Simulation summary

LDA run on ilmenite-type LiNbO3 finished: calculated largest eigenvalue gap in the neighborhood of the Fermi level = 3.880 eV, calculated energy separation between the highest filled and lowest empty states = 3.880 eV [experiment: LiNbO3 (trigonal, R3c): band gap = 4.2 eV (single crystal)]
SevenNet-0 (machine-learned potential) run on (010)-oriented SiC surface (#8), 4.4 Å film finished: E_surf = 0.66 J/m2 [experiment: SiC (phase not stated): mean surface energy = 2.8 J/m² (ceramic)]
HSE run on Au3In (Pm-3m), neutral Au vacancy, 32-atom cell, Au-rich (remark: doubtful: it includes the strain energy of another functional's geometry) finished: E_f = 0.19 eV
HSE run on YScRhPt (#99), neutral vacant Sc site (Va_Sc), 32-atom cell finished: density of states N(E) averaged over approximately EF ± 0.4 eV = 0.399 states/eV per atom
GGA-PBEsol run on PdTl2Br2Cl4 (#139), Al dopant on a Tl site (Al_Tl), 1 in 8 finished: mean dopant–neighbour distance over the 12 closest atoms = 3.322 Å, per-atom volume change ΔV/V0 = 8.785 %
r2SCAN+SOC run on Ag2CuAl (#10), neutral C at an interstitial site (C_i), 32-atom cell finished: density of states N(E) averaged over approximately EF ± 0.4 eV = 0.262 states/eV per atom
GGA-PBEsol run on TiTaFeCo (#216) finished: compression modulus = 215 GPa
LDA run on (0001)-oriented Co3Ga2Al2 surface (#166), 12.8 Å film finished: work function = 5.03 eV
MACE-MPA-0 (machine-learned potential) run on Hf2CoGe2 (#127) finished: volume = 16.6 Å3/atom
GGA-PBEsol run on LuMn2Ge2 (I4/mmm) finished: density of states N(E) averaged over approximately EF ± 0.2 eV = 0.547 states/eV per atom, spin polarisation of the electronic states near the Fermi level = -21.62 %, highest spin moment of any atom = 1.980 Bohr magnetons [experiment: ordered moment = 2.32 μB (polycrystal, for Mn, 2 K, neutron powder diffraction)]
r²SCAN run on VSn2TaSe8 (P2/m) finished: density of states N(E) averaged over approximately EF ± 0.4 eV = 0.406 states/eV per atom, spin polarisation of the electronic states near the Fermi level = 39.25 %, highest spin moment of any atom = 1.474 Bohr magnetons
vdW-DF3-opt1 run on (010)-oriented RbK2I3 surface (#71), 10.7 Å film finished: conduction band minimum below the vacuum level = 1.86 eV
PET-OMat-S (machine-learned potential) run on Sc10Bi3Sb5Te2 (#38) finished: compression modulus = 61 GPa
GGA-PBEsol run on La2ScTe2S2 (I4/mmm), (100) surface, 9.5 Å film finished: E_surf = 0.52 J/m2
GGA-PBEsol run on Mg10Ag12CdPb (#12) finished: density of states N(E) averaged over approximately EF ± 0.4 eV = 0.281 states/eV per atom
r2SCAN+rVV10 run on Ni12Sn3Bi (#123), Zn dopant on a Ni site (Zn_Ni) (site 3 of 5), 2.08% Zn finished: density of states N(E) averaged over approximately EF ± 0.4 eV = 0.594 states/eV per atom
GGA-PBEsol run on (10-10)-oriented La2RuCo3 surface (#194), 13.3 Å film finished: calculated bandgap = 0.00 eV
optB88-vdW run on Ga3AlN2P2 (#38), neutral Al antisite on the Ga site (Al_Ga) (site 2 of 2), 32-atom cell, from the pure elements (remark: doubtful: it includes the strain energy of another functional's geometry) finished: E_f = -1.48 eV
GGA-PBEsol run on (100)-oriented La3Ni surface (#62), 7.0 Å film finished: work function = 2.98 eV
PET-OMat-S (machine-learned potential) run on Sc3VO6 (#146) finished: shear modulus (VRH average) = 72.70 GPa, polycrystalline Young's modulus (Hill) = 191.8 GPa, highest zone-center phonon frequency of the computed cell = 627.9 cm⁻¹, energy of mixing ΔE_mix (reference states: V2O3 and Sc2O3, both in space group R-3c) = 8.776 meV atom⁻¹, ν_VRH = 0.319, aggregate compressional wave velocity VP = 8.242 km s⁻¹
r²SCAN run on LaLuO3 (P3m1), (11-20) surface, 5.6 Å film finished: ionization potential (IP) = 4.12 eV
r²SCAN run on Zr4BN2 (#11), neutral N interstitial (N_i), 28-atom cell, from the pure elements finished: E_f = -2.71 eV
GGA-PBEsol run on chalcopyrite CdGeAs2, Cu dopant on a Ge site (Cu_Ge), 1 in 8 finished: calculated energy separation between the highest filled and lowest empty states = 0.000 eV
SCAN+rVV10 run on CaGa4 (#12) finished: density of states N(E) averaged over approximately EF ± 0.2 eV = 0.172 states/eV per atom